L11 CoPt (R-3m, No. 166), [0001] axis strained uniaxially by -1.5% by MEAM (force field) → average volume per atom 13.5 Å^3/atom; vs lab value: unstrained CoPt (P4/mmm): volume = 13.34 Å³/atom (diffraction)
Mo<sub>2</sub>STe<sub>3</sub> (Imm2, No. 44) by r²SCAN+rVV10 → largest Te–ligand distance in the first coordination shell 2.739 Å
IrNi<sub>2</sub>Si<sub>6</sub> (I4/mmm, No. 139), at 4.5 GPa by GGA-PBEsol → average volume per atom 13.4 Å^3/atom
K<sub>2</sub>CdSe<sub>2</sub>O<sub>6</sub> (R-3m, No. 166), biaxially strained by -1% in the (0001) plane by GGA-PBE → lattice parameter along the a axis 5.739 Å, lattice parameter c 19.53 Å, volumetric mass density 3.974 g cm⁻³, average nearest-neighbor distance 1.991 Å, shortest O nearest-neighbour distance 1.726 Å, largest O–ligand distance in the first coordination shell 1.726 Å; vs lab value: unstrained K2CdSe2O6 (R-3m): a = 5.697, c = 18.949 Å (298 K, diffraction)
purple plague (AuAl<sub>2</sub>) by AM05+SOC → DOS within ~0.2 eV of E<sub>F</sub> 0.298 states/eV per atom, average electron speed at the Fermi level 10.45 10⁵ m/s
half-Heusler HfPtGe (F-43m, No. 216) by GGA-PBE → hole effective mass (harmonic mean over directions) 0.295 m₀, G<sub>H</sub> 60.98 GPa, polycrystalline Young's modulus (Hill) 161.2 GPa, second-order elastic constant C<sub>11</sub> 207.7 GPa, second-order elastic constant C<sub>12</sub> 122.5 GPa
AgAl (P-6m2, No. 187) by PET-OMat-S (machine-learned potential) → average volume per atom 16.8 Å^3/atom; vs lab value: AgAl (R-3m): volume = 17.18 Å³/atom (diffraction)
Ga4As3Sb (Amm2) by r²SCAN → average volume per atom 24.3 Å^3/atom
Ir<sub>2</sub>GeSi<sub>2</sub> (I4/mmm, No. 139), biaxially strained by +1.5% in the (001) plane by revPBE → DOS within ~0.2 eV of E<sub>F</sub> 0.429 states/eV per atom
rubidium auride (RbAu) (Pm-3m, No. 221), biaxially strained by +2.25% in the (001) plane by r²SCAN → average electronic part of the relative permittivity 4.844
VSiC<sub>2</sub> (Pm, No. 6) by GGA-PBEsol → mean distance between the V site and its first-shell neighbors 2.097 Å
Na13LiMn2O9 (P3) by PBE+U → average volume per atom 14.5 Å^3/atom